LDA predicts that Al2MgO4 spinel [#227] (+1.2% uniaxial strain parallel to [111]) has a volume of 9.3 Å³/atom. Experiment gives unstrained Al2MgO4 (Fd-3m) a volume of 9.87 Å³/atom (diffraction). LDA gives CuAu-ordered GaInSb2 a volume of 31.0 Å³/atom. PET-MAD-S 1.6 (machine-learned potential) predicts that Ga2CdSe2Te2 [#5] has a volume of 29.4 Å³/atom. GGA-PBEsol gives SiSn [#187] (under biaxial strain of -2% in the (0001) plane) a volume of 26.0 Å³/atom. GGA-PBEsol predicts that MgLa2HfO6 [R-3] has a volume of 12.9 Å³/atom. vdW-DF-C09 gives In3MgBa [#119] (under biaxial strain of +0.5% in the (001) plane) a volume of 29.1 Å³/atom. SevenNet-l3i5 (machine-learned potential) predicts that Zn2MgSr [#160] has a volume of 25.7 Å³/atom. PBEsol+D3 gives CdNaRbSe2 [#119] a volume of 28.2 Å³/atom. WC predicts that Ga4SrBa [#191] has a volume of 26.5 Å³/atom. PET-MAD-S 1.6 (machine-learned potential) predicts that LiIrS2 [R-3m] has a volume of 15.9 Å³/atom. LDA predicts that B2Cl3I3 [#174] (pressurized to 1.5 GPa) has a volume of 27.3 Å³/atom. GGA-PBEsol gives Al5RhRu4 [#83] a volume of 13.2 Å³/atom. r²SCAN gives CaTiIrIn [F-43m] a volume of 18.3 Å³/atom. rMS-RPBEl predicts that Sn2AgHf [#123] has a volume of 21.0 Å³/atom. HISS predicts that Zn2AgLi [#225] has a volume of 15.1 Å³/atom. HSEsol predicts that W4InAlCu2O16 [#5] has a volume of 10.9 Å³/atom. r²SCAN+D4 predicts that Sr2RbO6I [#148] has a volume of 16.3 Å³/atom. r²SCAN-L predicts that FeAg2Br4 [#65] has a volume of 26.8 Å³/atom. rigid-ion Morse (force field) gives layered perovskite TiSr2O4 (under biaxial strain of +0.5% in the (110) plane) a volume of 13.9 Å³/atom. Experimentally, unstrained TiSr2O4 (I4/mmm) has a volume of 13.58 Å³/atom (diffraction). MACE-MPA-0 (machine-learned potential) predicts that Zn4Co2Mn [#166] has a volume of 12.9 Å³/atom. mBEEF predicts that AgCu2Al [P-6m2] has a volume of 13.8 Å³/atom. PET-OMat-S (machine-learned potential) predicts that Al8NiCu3 [#221] has a volume of 15.8 Å³/atom. GGA-PBEsol gives GaAl3PSb3 [Cm] a volume of 26.6 Å³/atom. GGA-PBEsol predicts that ZnPt2Hf [#123] has a volume of 15.8 Å³/atom. GGA-PBEsol gives OsLuH6 [#166] a volume of 7.7 Å³/atom. GGA-PBEsol gives Al2GaIn3P6 [#25] a volume of 22.7 Å³/atom. r²SCAN predicts that Sc2SbAs [R-3m] has a volume of 22.9 Å³/atom. SevenNet-0 (machine-learned potential) gives CdPbAsSb [Cc] a volume of 34.8 Å³/atom. GGA-PBEsol predicts that PbSe2 [#140] (+0.75% uniaxial strain parallel to [100]) has a volume of 26.2 Å³/atom. PBEsol+D3(BJ) gives In5P4Sb [#82] a volume of 26.7 Å³/atom. LDA predicts that anti-Ruddlesden–Popper Bi2Ca4O has a volume of 24.7 Å³/atom. PET-OMAD-S+D3(BJ) (machine-learned potential) gives AlGa3AsSb3 [#8] a volume of 26.2 Å³/atom.